Computed values

Q: What does SCAN0 give for AgAlO2 [Pna21] (uniaxial strain ε = +3% along [001])?
A: The calculated band gap is 3.38 eV.
As measured, unstrained AgAlO2 (orthorhombic β, Pna21) has a band gap of 2.95 eV.

Q: What does rev-vdW-DF2 give for RhCuTe4 [P2/m] (+1.6% [100] uniaxial strain, lateral dimensions fixed)?
A: The calculated band gap is 0.00 eV.

Task: estimate the r2SCAN+SOC result for MnFe2Si [Fm-3m] (-0.75% uniaxial strain along [001]).
Answer: net magnetic moment 0.75 μB/atom
As measured, unstrained MnFe2Si (L2_1, Fm-3m) has a saturation moment per atom of 0.44 μB.

Q: What does HSE06 give for PdCuAsS [P4/nmm]?
A: The formation energy is -0.09 eV/atom.

Q: What does SOGGA give for Ca2Se3 [I41md]?
A: The volume is 23.4 Å³/atom.

Task: estimate the r²SCAN result for PdF4 [Fdd2] ((001) biaxial strain, ε = +2.4%) (remark: doubtful: two programs disagree under PBEsol).
Answer: lattice constant c 5.614 Å
When PdF4 (Fdd2) is measured, c = 5.84 Å (296 K, X-ray powder diffraction, on the paper's own axes).

Q: What does HSE06 give for 2H-ZnSe ((11-20) biaxial strain, ε = +2%)?
A: The calculated band gap is 2.21 eV.
In experiments on unstrained ZnSe (wurtzite, P63mc), the band gap is 2.79 eV (0 K).

Task: estimate the PBEsol+DMFT result for RhPtAl2 [I4/mmm].
Answer: largest lasting moment of a d shell in the paramagnet 0.040 μB, largest instantaneous moment of a d shell 1.109 μB and mass enhancement of the quasiparticles 1.039

Q: What does PBEsol give for Ni3AgAu2In6 [R-3] ((0001) biaxial strain, ε = +4.5%) (remark: without LO-TO splitting)?
A: The highest zone-center phonon frequency is 250 cm-1.

Task: estimate the HSE06 result for TiRu3 [P63/mmc] (remark: doubtful: it includes the strain energy of another functional's geometry).
Answer: formation energy -0.24 eV/atom

Q: What does r²SCAN give for In2AlBP4 [Amm2]?
A: The lowest optical phonon at the zone centre (negative if imaginary) is 59.70 cm⁻¹, the mean lattice thermal conductivity at 300 K is 12.96 W/(m K) and the mean lattice thermal conductivity at 300 K with a single isotope of each element is 13.00 W/(m K).

Q: What does PET-OMat-S (machine-learned potential) give for Cu2AuIn [P4/mmm]?
A: The bulk modulus is 108 GPa.

Q: What does PBEsol give for Na2AlInH8 [Amm2]?
A: The mean electron effective mass is 0.65 m_e.

Task: estimate the PET-OMAD-S (machine-learned potential) result for SbTeSe [C2/m].
Answer: volume 28.3 Å³/atom

Q: What does HSE06 give for SrPbCu2Sb2 [P-3m1] (remark: without LO-TO splitting)?
A: The highest zone-center phonon frequency is 176 cm-1.

Task: estimate the HSE06 result for Mg2CdO3 [I4/mmm].
Answer: calculated band gap 2.73 eV